Sr8Ga7 (P213): theory against experiment

Volume. Calculations give 32.09 Å³/atom with r2SCAN. Measurements give 32.43 Å³/atom (diffraction).